formula, symmetry, theory, enthalpy of formation [eV per atom], experiment
C16H12Br2CuN4, #2, r2SCAN+rVV10, 0.0, -
Rb2Pu3TiO12, R-3m, r2SCAN, -2.6, -
RbScIn2Cl6, R-3, r2SCAN+rVV10, -1.9, -
Ca5Pb3, P63/mcm, r2SCAN, -0.7, -
kappa-Hf9Re4B, -, r2SCAN, -0.4, -
CePdHg, P-62m, r2SCAN, -0.7, -
In8GaSn5, I-4, r2SCAN, 0.1, -
Ca2MnSe3, Pnma, r2SCAN, -1.8, -
TiH2Se2, #12, r2SCAN+rVV10, -0.8, -
BaCuSi3, #107, r2SCAN, -0.3, -
Ca2Co2AlC, Immm, r2SCAN, -0.2, -
Fr3Sn2Br9, #164, r2SCAN+rVV10, -1.4, -
Ta2PdSe2S4, #12, r2SCAN+rVV10, -0.9, -
Ca2Si, #194, r2SCAN, -0.5, "Ca2Si (Pnma): formation enthalpy = -168 kJ/mol (powder, 298 K, Knudsen effusion mass spectrometry and microbalance)"
CsAgCdTe2, #119, r2SCAN+rVV10, -0.7, -
Ba2B4Se13, P21/c, r2SCAN, -0.7, -